{"formula": "Cd₃Zn₃SeTe₅", "sg": "P3m1, no. 156", "case": "+3% strain along [0001], no Poisson relaxation", "xc": "PET-MAD-S 1.6+D3(BJ) (machine-learned potential)", "remark": "without LO-TO splitting", "highest Γ-point phonon frequency [cm-1]": 211}
{"formula": "VW₂NbSi₈ (vanadium tungsten niobium silicide)", "sg": "P4/mmm, no. 123", "xc": "DFT-PBEsol", "remark": "without LO-TO splitting", "highest Γ-point phonon frequency [cm-1]": 429}
{"formula": "YBiO₂I₂", "sg": "P4mm, no. 99", "case": "(001) in-plane biaxial strain of +3%", "xc": "r²SCAN+D3(BJ)", "remark": "without LO-TO splitting", "highest Γ-point phonon frequency [cm-1]": 451}
{"formula": "Ni-Sn compound Ni₃Sn₄", "sg": "C2/m, no. 12", "case": "at a pressure of 15 GPa", "xc": "DFT-PBEsol", "remark": "without LO-TO splitting", "highest Γ-point phonon frequency [cm-1]": 298}
{"formula": "AuCd-type MoIr", "xc": "DFT-r2SCAN", "remark": "without LO-TO splitting", "highest Γ-point phonon frequency [cm-1]": 221}
{"formula": "HfTi4S10", "sg": "C2/m", "xc": "rVV10", "remark": "without LO-TO splitting", "highest Γ-point phonon frequency [cm-1]": 351}
{"formula": "CsLuS₂O₈", "sg": "P3̄m1, no. 164", "xc": "DFT-r2SCAN", "remark": "without LO-TO splitting", "highest Γ-point phonon frequency [cm-1]": 1289}
{"formula": "Mo-Pt-Au compound Mo₂PtAu", "sg": "Cmmm, no. 65", "xc": "MACE-MPA-0 (machine-learned potential)", "remark": "without LO-TO splitting", "highest Γ-point phonon frequency [cm-1]": 194}
{"formula": "PdAuIn2", "sg": "P4/mmm", "case": "at 5 GPa", "xc": "DFT-r2SCAN", "remark": "without LO-TO splitting", "highest Γ-point phonon frequency [cm-1]": 164}
{"formula": "SrIrCoB₂ (strontium iridium cobalt boride)", "sg": "I4̄m2, no. 119", "xc": "DFT-HSE06", "remark": "without LO-TO splitting", "highest Γ-point phonon frequency [cm-1]": 693}
{"formula": "A15 Nb₃Rh", "xc": "PET-OMAD-S (machine-learned potential)", "remark": "without LO-TO splitting", "highest Γ-point phonon frequency [cm-1]": 262}
{"formula": "NiPdAg₂O₄ (nickel palladium silver oxide)", "sg": "P2/m, no. 10", "xc": "DFT-r2SCAN", "remark": "without LO-TO splitting", "highest Γ-point phonon frequency [cm-1]": 639}
{"formula": "Ga5P2Sb3", "sg": "R3m", "xc": "DFT-PBEsol", "remark": "without LO-TO splitting", "highest Γ-point phonon frequency [cm-1]": 349}
{"formula": "argutite (germanium dioxide)", "xc": "DFT (LDA)", "remark": "without LO-TO splitting", "highest Γ-point phonon frequency [cm-1]": 842, "expt.": "highest zone-centre phonon = 873 cm⁻¹ (rutile-type, 300 K, micro-Raman spectroscopy)"}
{"formula": "NiAuTe (nickel gold telluride)", "sg": "F4̄3m, no. 216", "case": "fixed NiCuTe cell", "xc": "MACE-MPA-0 (machine-learned potential)", "remark": "without LO-TO splitting", "highest Γ-point phonon frequency [cm-1]": 229}
{"formula": "Ta-Au-Zn compound Ta₃AuZn₂", "sg": "P4/mmm, no. 123", "xc": "DFT-HSE06", "remark": "without LO-TO splitting", "highest Γ-point phonon frequency [cm-1]": 232}
{"formula": "AlTe", "sg": "Fm-3m", "case": "on the lattice of GaTe", "xc": "DFT-HSE06", "remark": "without LO-TO splitting", "highest Γ-point phonon frequency [cm-1]": 118}
{"formula": "Sr2TaNO3", "sg": "Cmcm", "case": "-3.6% biaxial strain in the (010) plane, other dimensions held", "xc": "DFT-PBEsol", "remark": "without LO-TO splitting", "highest Γ-point phonon frequency [cm-1]": 1053}
{"formula": "V5Si", "sg": "R-3m", "xc": "DFT-r2SCAN", "remark": "doubtful: the cells may differ in a second way, such as a distortion that only some of them made, so their differences needn't come from the stated change; without LO-TO splitting", "highest Γ-point phonon frequency [cm-1]": 531}
{"formula": "V₃CN₂", "sg": "Ima2, no. 46", "xc": "SevenNet-0 (machine-learned potential)", "remark": "without LO-TO splitting", "highest Γ-point phonon frequency [cm-1]": 723}
{"formula": "Zr-Mo-Au compound Zr₂MoAu", "sg": "P4/mmm, no. 123", "xc": "PET-MAD-S 1.6 (machine-learned potential)", "remark": "without LO-TO splitting", "highest Γ-point phonon frequency [cm-1]": 222}
{"formula": "davemaoite (calcium metasilicate)", "sg": "Pm3̄m, no. 221", "case": "(110) in-plane biaxial strain of +4.5%", "xc": "DFT-PBEsol", "remark": "without LO-TO splitting", "highest Γ-point phonon frequency [cm-1]": 691}
{"formula": "Ta-Pd compound Ta₃Pd₂", "sg": "I4/mmm, no. 139", "case": "(001) in-plane biaxial strain of -2%", "xc": "DFT-r2SCAN", "remark": "without LO-TO splitting", "highest Γ-point phonon frequency [cm-1]": 193}
{"formula": "InSeF", "sg": "C2/m", "xc": "rVV10", "remark": "without LO-TO splitting", "highest Γ-point phonon frequency [cm-1]": 350}
{"formula": "silver aluminum selenide", "sg": "P4₂/m, no. 84", "xc": "PET-OMAD-S (machine-learned potential)", "remark": "without LO-TO splitting", "highest Γ-point phonon frequency [cm-1]": 420}
{"formula": "RuZn6", "sg": "Fm-3m", "xc": "PET-MAD-S 1.6 (machine-learned potential)", "remark": "without LO-TO splitting", "highest Γ-point phonon frequency [cm-1]": 266}
{"formula": "VPt", "sg": "P4/mmm", "case": "-1% biaxial strain in the (001) plane", "xc": "DFT-HSE06", "remark": "without LO-TO splitting", "highest Γ-point phonon frequency [cm-1]": 242}
{"formula": "2H-barium nickelate", "case": "-3% strain along [0001], no Poisson relaxation", "xc": "HISS+SOC", "remark": "without LO-TO splitting", "highest Γ-point phonon frequency [cm-1]": 725}
{"formula": "Ba-Cu-Sn compound BaCuSn₃", "sg": "I4mm, no. 107", "case": "+1% biaxial strain parallel to (100), zero out-of-plane strain", "xc": "DFT-PBEsol", "remark": "without LO-TO splitting", "highest Γ-point phonon frequency [cm-1]": 169}
{"formula": "Ru-Co-Ga compound RuCo₂Ga", "sg": "Fm3̄m, no. 225", "xc": "PET-OMat-S (machine-learned potential)", "remark": "without LO-TO splitting", "highest Γ-point phonon frequency [cm-1]": 220}
{"formula": "InAl₂P₃ (indium aluminum phosphide)", "sg": "I4̄m2, no. 119", "case": "at a pressure of 6 GPa", "xc": "DFT-r2SCAN", "remark": "without LO-TO splitting", "highest Γ-point phonon frequency [cm-1]": 467}
{"formula": "CrSnO2", "sg": "P63/mmc", "case": "+1.5% biaxial strain in the (11-20) plane, other dimensions held", "xc": "PET-OMat-S (machine-learned potential)", "remark": "without LO-TO splitting", "highest Γ-point phonon frequency [cm-1]": 541}